Computed values

ordered In0.5Ga0.5As(11-20) surface [P3m1, #156], 6.3 Å film by r²SCAN+D4 → calculated smallest valence-to-conduction band gap at the same k-point 1.536 eV; vs expt.: bulk In0.5Ga0.5As (alloy, F-43m): band gap 0.81 eV
BaNCSCl(010) surface [P2_1/m, #11], 7.0 Å film by LAK → calculated smallest valence-to-conduction band gap at the same k-point 4.455 eV
zinc-blende AlAs [F-43m], (110) surface, 14.2 Å film by HSE06@PBE → calculated smallest valence-to-conduction band gap at the same k-point 2.116 eV; vs expt.: bulk AlAs (zincblende, F-43m): smallest direct gap 2.95 eV (300 K)
ordered Ge0.5Si0.5O2(001) surface [P-42_1m, #113], 5.6 Å film by DFT (PBE) → calculated smallest valence-to-conduction band gap at the same k-point 3.155 eV
Sc2CS(11-20) surface [P3m1, #156], 5.6 Å film by r²SCAN+rVV10 → calculated smallest valence-to-conduction band gap at the same k-point 1.266 eV
MgO [Fm-3m], (001) surface, 8.4 Å film by GLLB-SC → calculated smallest valence-to-conduction band gap at the same k-point 7.856 eV; vs expt.: bulk MgO (rock-salt, Fm-3m): band gap 7.8 eV (approximate)
low cristobalite (SiO2), (001) surface, 10.7 Å film by hybrid DFT (HSE06) → calculated smallest valence-to-conduction band gap at the same k-point 5.317 eV; vs expt.: bulk SiO2 (P42/mnm): optical gap 8.75 eV (single crystal, 290 K, optical absorption threshold)
ordered GeS0.5Se0.5 [Pmc2_1, #26], 2D slab, 1 layer by HSE06@PBE → calculated smallest valence-to-conduction band gap at the same k-point 1.945 eV; vs expt.: bulk GeS0.5Se0.5 (alloy, Pnma): smallest direct gap 1.38 eV (polarised absorption and photoreflectance)
In3As2Sb(11-20) surface [P3m1, #156], 4.4 Å film by hybrid DFT (HSE06) → calculated smallest valence-to-conduction band gap at the same k-point 2.208 eV
ordered In0.5Al0.5P0.25As0.75(010) surface [Cm, #8], 4.1 Å film by HSE06@PBE → calculated smallest valence-to-conduction band gap at the same k-point 2.648 eV
MgCdTe2 [R3m], (11-20) surface, 9.2 Å film by hybrid DFT (HSE06) → calculated smallest valence-to-conduction band gap at the same k-point 2.746 eV
TiO2(B) [C2/m, #12], (100) surface, 17.5 Å film by DFT (PBEsol) (remark: doubtful: a label or description may not fit the structure that was computed) → calculated smallest valence-to-conduction band gap at the same k-point 1.989 eV; vs expt.: bulk TiO2 (anatase, I41/amd): smallest direct gap 3.98 eV (experiment quoted from earlier work)